| compound | symmetry | case | theory | remark | result | experiment |
|---|---|---|---|---|---|---|
| h-BN-type MgO | - | - | AM05 | - | volume 11 Å³ per atom | MgO (Fm-3m): volume 9.34 Å³/atom (diffraction) |
| Hg5SSe2Te2 | Imm2 | - | PBE0 | doubtful: the k-points may have missed a band edge, or a crossing of bands | computed smallest direct gap 0.286 eV | - |
| FeCo2Pt | Pmmm | - | DFT (r2SCAN) | doubtful: it includes the strain energy of another functional's geometry | formation energy -0.1 eV per atom | - |
| rhombohedral W4Cr | R-3m, #166 | - | DFT-PBEsol | - | volume 15 Å³ per atom | - |
| cubic Al4AsN3 | P-43m, #215 | - | DFT-PBEsol | - | formation energy -0.9 eV per atom | - |
| In4N3Sb | Pmm2 | - | DFT (LDA) | doubtful | density of states within about 0.2 eV of the Fermi level 0.163 states/eV per atom | - |
| Ag3AsO4 | P-43n | on the lattice of Ag3PO4 | DFT-PBEsol | - | density of states within about 0.4 eV of the Fermi level 0.305 states/eV per atom | - |
| monoclinic GaCu2InO4 | P2/m, #10 | - | DFT-PBE | - | elastic Debye temperature 388.3 K | - |